Calculated properties

formula & space group & case & method & remark & result & experimental value \\
\hline
β-PtO2 & - & - & HSE & - & computed band gap 2.05 eV & PtO2 (P-3m1): band gap 1.8 eV (nanostructure, quoted from Jin et al.) \\
intermetallic Fe2Pt2Ni3 & C2/m & - & MACE-MPA-0 (machine-learned potential) & - & bulk modulus 201 GPa & - \\
Zr2TiVS8 & P-3m1 & Se substituting for S (site 1 of 4), 1 in 24 & r2SCAN+D3(BJ) & - & net spin moment of the cell 3.001 μB; largest spin moment on one atom 1.292 μB & - \\
MgLa2MnC & P4/mmm & N substituting for C, 1 in 6 & GGA-PBEsol & - & substitution energy -2.31 eV & - \\
Y3Ge2Si2 (0 0 1) surface & C2/m & d_slab = 20.0 Å & r²SCAN & - & surface energy 1.02 J/m² & - \\
InGaS2 (indium gallium sulfide) & P6_3mc & - & PET-OMAD-S+D3(BJ) (machine-learned potential) & - & bulk modulus 41 GPa & - \\
ScVO4 (scandium vanadium oxide) & P2/c & - & r²SCAN & - & computed smallest direct gap 2.373 eV & ScVO4 (I41/amd): optical gap 3.49 eV (77 K, lowest band of the luminescence excitation spectrum) \\
Ca5Ga2N4 (calcium gallium nitride) & P2_1/c & Sc at the Ca position (site 3 of 3), substituted fraction x = 1/20 & HISS & - & computed gap between filled and empty levels 0.000 eV; largest spin moment on one atom 0.035 μB & - \\
intermetallic NbIr (0 0 1) surface & P2_1/m & d_slab = 14.6 Å & GGA-PBEsol & - & density of states within about 0.2 eV of the Fermi level 0.762 states/eV per atom & - \\
SnZrS2Se2 & P-1 & - & vdW-DF-C09 & - & computed band gap 0.00 eV & - \\
ZrO2 (zirconium oxide) & P4/nbm & - & B3PW91 & - & computed band gap 6.03 eV & ZrO2 (phase not stated): band gap 5.8 eV (indirect) \\
Sr2Ir2O7 (strontium iridium oxide) & Fd-3m & neutral Sr-site vacancy, 44-site supercell, all Δμ = 0 relative to the elemental phases & GGA-PBEsol & doubtful & formation energy 7.84 eV & - \\
intermetallic TaNbW2 (1 1 0) surface & P4/mmm & d_slab = 11.3 Å & GGA-PBEsol & - & computed band gap 0.00 eV & - \\
ZrPdSi & Pnma & Sc substituting for Zr, 1 in 8 & r²SCAN & - & computed gap between filled and empty levels 0.000 eV & - \\
CuAs2Se & P3m1 & sheet, 2 layers & r2SCAN+D3(BJ) & - & cleavage energy 0.87 J/m² & - \\
YNbO4 (yttrium niobium oxide) & P2/c & Ta at the Nb position, substituted fraction x = 1/4 & PBE0 & - & computed widest gap near the Fermi level 5.937 eV; computed gap between filled and empty levels 5.937 eV & undoped YNbO4 (C2/c): optical gap 4.3 eV (luminescence excitation spectrum) \\
Ti8Al3 & C2/m & Ga substituting for Al (next to 12 Ti), 1 in 9 & r²SCAN & - & substitution energy -0.28 eV & - \\
Ba2ScBiO6 (barium scandium bismuth oxide) & R-3 & neutral O-site vacancy, 30-atom supercell & HSEsol & - & computed widest gap near the Fermi level 2.458 eV; computed gap between filled and empty levels 2.458 eV & - \\
Pd2InSb (palladium indium antimonide) & P-6m2 & Bi at the Sb position, substituted fraction x = 1/8 & TPSS & - & density of states within about 0.4 eV of the Fermi level 0.484 states/eV per atom & - \\
Ba2HfTaO6 & Fm-3m & Rb substituting for Ba, 1 in 8 & r2SCAN+SOC & - & substitution energy 0.80 eV & - \\
Ba3RuFe2O9 (barium ruthenium iron oxide) & P-3m1 & neutral O-site vacancy (next to 1 Fe and 1 Ru), 30-atom supercell & r2SCAN+rVV10 & - & density of states within about 0.4 eV of the Fermi level 0.228 states/eV per atom; spin polarisation near the Fermi level -20.67 %; net spin moment of the cell 23.96 μB; largest spin moment on one atom 3.825 μB & - \\
KTlCdSnTe4 & I222 & - & GGA-PBEsol & - & volume 31.9 Å³ per atom & - \\
HfPTe & C2/m & neutral P interstitial, 30-site supercell, all Δμ = 0 relative to the elemental phases & GAM & doubtful: it includes the strain energy of another functional's geometry & formation energy 3.59 eV & - \\
FeCo2Ga & Fm-3m & Hf substituting for Ga, 12.5% Hf & PBEsol+DMFT & - & largest lasting moment of a d shell in the paramagnet 2.621 μB; largest instantaneous moment of a d shell 2.811 μB & - \\